Computed values

When GeSi₂ in #164 (at a pressure of 0.5 GPa) is calculated with WC, the calculated minimum direct band gap is 1.141 eV. When Al₃As₂Sb in #156 is calculated with RS-DDH, the calculated minimum direct band gap is 1.278 eV. When rock-salt NaCl in Fm-3m (+2.4% biaxial strain in the (110) plane) is calculated with DD-RSH-CAM, the calculated minimum direct band gap is 8.559 eV. Experiment gives unstrained NaCl (NaCl structure, Fm-3m) a band gap of 8.5 eV (approximate value). When KRbCdZn2Se4 in Cm (on the lattice of KRbMgZn2Se4) is calculated with optB88-vdW, the calculated minimum direct band gap is 1.339 eV. When ScInSSe in #160 is calculated with HSEsol, the calculated minimum direct band gap is 1.940 eV. We ran HSE06 hybrid DFT on Mg₃S₂Se in #160 and found that its calculated minimum direct band gap is 3.838 eV. When MgPb₃S₄ in #156 is calculated with DFT (PBEsol), the calculated minimum direct band gap is 1.475 eV. We ran LC-ωPBE on Rb₃OI in #221 and found that its calculated minimum direct band gap is 6.880 eV. We ran RS-DDH on GaAl₂P₃ in #44 (+3% (001) biaxial strain, out-of-plane dimension fixed) and found that its calculated minimum direct band gap is 2.659 eV. We ran LDA+U on NbVO₅ in #129 (at a pressure of 3 GPa) and found that its calculated minimum direct band gap is 1.821 eV. We ran DFT-LDA on wurtzite AlN in P63mc (-1.5% biaxial strain in the (11-20) plane) and found that its calculated minimum direct band gap is 4.497 eV. Experiment gives unstrained AlN (2H, P63mc) a band gap of 6.2 eV (300 K). We ran GW (G₀W₀@HSE06) on rock-salt BaO in Fm-3m and found that its calculated minimum direct band gap is 3.745 eV. When BaO (Fm-3m) is measured, the smallest direct gap is 3.98 eV (NaCl type, single crystal, 2 K, direct gap at X point). When Zn6Se5O in Pm is calculated with r2SCAN50+SOC, the calculated minimum direct band gap is 3.571 eV. When CdZn₃O₄ in #115 (at the lattice parameters of MgZn₃O₄) is calculated with TASK, the calculated minimum direct band gap is 1.334 eV. Experimentally, CdZn3O4 (alloy, P63mc) has a band gap of 2.46 eV (film, near-band-edge luminescence). We ran HSE06 hybrid DFT on zinc-blende AlP in F-43m (+3% biaxial strain in the (111) plane) and found that its calculated minimum direct band gap is 3.444 eV. Experimentally, unstrained AlP (cubic, F-43m) has a smallest direct gap of 3.6 eV (4.2 K, at Γ point). When Na₂AsPS₄ in #1 ([001] axis strained by +2%, remaining dimensions unchanged) is calculated with HSE06 hybrid DFT, the calculated minimum direct band gap is 2.428 eV. We ran HSE12 on Al₄NP₃ in #38 (at the lattice parameters of Ga₄NP₃) and found that its calculated minimum direct band gap is 0.741 eV. When Ba₂Cu₂Cd₂S₅ in #12 (under uniaxial strain of -1% in the [001] direction) is calculated with HSE06 hybrid DFT, the calculated minimum direct band gap is 2.191 eV. In the lab, unstrained Ba2Cu2Cd2S5 (C2/m) shows a band gap of 2.21 eV (UV-vis diffuse reflectance). When CdGaAsS in #160 (+2% (0001) biaxial strain, out-of-plane dimension fixed) is calculated with HLE17, the calculated minimum direct band gap is 0.679 eV. We ran HSE06 hybrid DFT on Ba₃S₂Te in #164 and found that its calculated minimum direct band gap is 2.694 eV. When In5AlP6 in R3 is calculated with HSE06 hybrid DFT, the calculated minimum direct band gap is 1.817 eV. When Ba₂Bi₂O₂Te₃ in #12 (at the lattice parameters of Ba₂Bi₂O₂Se₃) is calculated with optB88-vdW, the calculated minimum direct band gap is 1.270 eV. We ran QSGW on KMgBi in #129 (at a pressure of 8 GPa) and found that its calculated minimum direct band gap is 2.173 eV. In experiments on KMgBi (P4/nmm) at ambient pressure, the band gap is 0.02 eV (single crystal, 5.2 K, scanning tunnelling spectroscopy). When Cu₂CdSiSe₄ in #31 ([010] axis strained by +3%, remaining dimensions unchanged) is calculated with DFT (PBEsol), the calculated minimum direct band gap is 0.276 eV. When LaVO₄ in #125 (at a pressure of 1.5 GPa) is calculated with HSE06 hybrid DFT, the calculated minimum direct band gap is 4.099 eV. We ran HSE06 hybrid DFT on CsLiI2 in P4/nmm and found that its calculated minimum direct band gap is 4.868 eV. We ran r2SCAN meta-GGA on In₂AlN₃ in #156 and found that its calculated minimum direct band gap is 0.694 eV. We ran r2SCAN meta-GGA on LaAlSe2 in P21 (on the lattice of LaGaSe2) and found that its calculated minimum direct band gap is 0.860 eV. We ran DD-RSH-CAM on InAl₅As₆ in #21 and found that its calculated minimum direct band gap is 2.199 eV. We ran HISS on Ba₂Sn₃O₈ in #12 (under biaxial strain of +1.5% in the (001) plane) and found that its calculated minimum direct band gap is 5.329 eV, its energy difference ΔE with respect to the unstrained lattice is 3.204 meV/atom and its half-trace of the in-plane stress tensor (compression negative) is 2.111 GPa. We ran HSE06 hybrid DFT on SrCdBiF in P4/nmm (+1% uniaxial strain along [110]) and found that its calculated minimum direct band gap is 0.903 eV, its energy difference ΔE with respect to the unstrained lattice is 0.323 meV/atom and its uniaxial stress (tension positive) is 0.413 GPa. We ran HSE06 hybrid DFT on CsPdCl₃ in #12 and found that its calculated minimum direct band gap is 3.219 eV.